Computed values

compound, symmetry, case, theory, result, expt.
palladous chloride (PdCl2), C2/m, -, HSE06+D3, theoretical minimum direct band gap 2.91 eV; calculated density 4.23 g/cc; decomposition energy ΔE_d (compound minus competing phases) 25 meV per atom, "PdCl2 (orthorhombic, Pnnm): density = 4 g/cm³ (291 K)"
BaCoN (barium cobalt nitride), Cmcm, "double counting: following, kelvin: 600", "PBEsol+DMFT at 600 K, paramagnetic", band gap of the paramagnetic state from DMFT 0.0 eV; effective mass enhancement from dynamical mean-field theory 4.0; Sommerfeld parameter γ per f.u. in dynamical mean-field theory (DMFT) 44.7 mJ/(mol K²); largest persistent on-site moment along one axis in the paramagnetic DMFT solution 1.2 Bohr magnetons; max. local √⟨m_z²⟩ (DMFT) 1.77 Bohr magnetons, -
selenious anhydride (SeO2), Pm, -, r2SCAN+rVV10, volume per atom 16 Å³/atom, "SeO2 (P42/mbc): volume = 14.65 Å³/atom (173 K, diffraction)"
Li5BiS4 (lithium bismuth sulfide), P2/c, -, r2SCAN+rVV10, calculated density 3.46 g/cc; decomposition energy ΔE_d (compound minus competing phases) 24 meV per atom; cohesive energy (E_coh) 3.53 eV/atom, -
CrOsO4, Pnc2, -, r2SCAN+U, total magnetic moment per atom 0.0 μB/atom, -
La3Ti2N5Cl2, I4/mmm, -, r²SCAN, volume per atom 16 Å³/atom, -
CrAlSi (chromium aluminum silicide), P3212, nonmagnetic calculation, r²SCAN, heat of formation -0.1 eV/atom, -
Li-Ti-Tc compound LiTi2Tc, Fm-3m, -, r²SCAN, volume per atom 15 Å³/atom, -
GdLuSeS, R3m, -, r²SCAN, volume per atom 22 Å³/atom, -
NbNI, Pmmn, -, r2SCAN+rVV10, calculated density 5.88 g/cc; cohesive energy (E_coh) 5.29 eV/atom; electronic density of states at the Fermi level N(E_F) 0.259 per eV per atom, -
TmNi2B2 (thulium nickel boride), C2/c, -, GGA-PBE, calculated density 8.41 g/cc; decomposition energy ΔE_d (compound minus competing phases) 158 meV per atom; electronic density of states at the Fermi level N(E_F) 0.44 per eV per atom, -
C8H10O2S2, P1, -, r2SCAN+D4, calculated density 1.47 g/cc; decomposition energy ΔE_d (compound minus competing phases) 186 meV per atom, -
ThNiP2 (thorium nickel phosphide), P4/nmm, -, r²SCAN, volume per atom 18 Å³/atom, -
La2WN2 (lanthanum tungsten nitride), P4/nmm, -, r²SCAN, volume per atom 18 Å³/atom, -
CsAlS2 (cesium aluminum sulfide), C2/c, -, GGA-PBE, volume per atom 33 Å³/atom, -
thulium mononitride (TmN), Fm-3m, -, r²SCAN, volume per atom 14 Å³/atom, volume = 13.90 Å³/atom (diffraction)
W3ReB4, Imm2, no spin, r²SCAN, calculated density 15.81 g/cc; cohesive energy (E_coh) 7.32 eV/atom; electronic density of states at the Fermi level N(E_F) 0.37 per eV per atom, -
TlMoCl6 (thallium molybdenum chloride), P-31m, -, r2SCAN+U+rVV10, volume per atom 27 Å³/atom, -
NiNbSe3, P21/m, -, r2SCAN+rVV10, volume per atom 21 Å³/atom, -
CsCdAs (cesium cadmium arsenide), Cmcm, -, r2SCAN+rVV10, volume per atom 33 Å³/atom, -
Li3Ni2RhO6, C2, -, r2SCAN+U, total magnetic moment per atom 0.2 μB/atom, -
Fr2CsYBr6 (francium cesium yttrium bromide), Fm-3m, -, r2SCAN+rVV10, volume per atom 45 Å³/atom, -
CrVMoO6 (chromium vanadium molybdenum oxide), Pmn21, -, r2SCAN+U, total magnetic moment per atom 0.6 μB/atom, -
Re-Co-Os compound ReCoOs, Ama2, nonmagnetic calculation, r²SCAN, B_0 374 GPa, -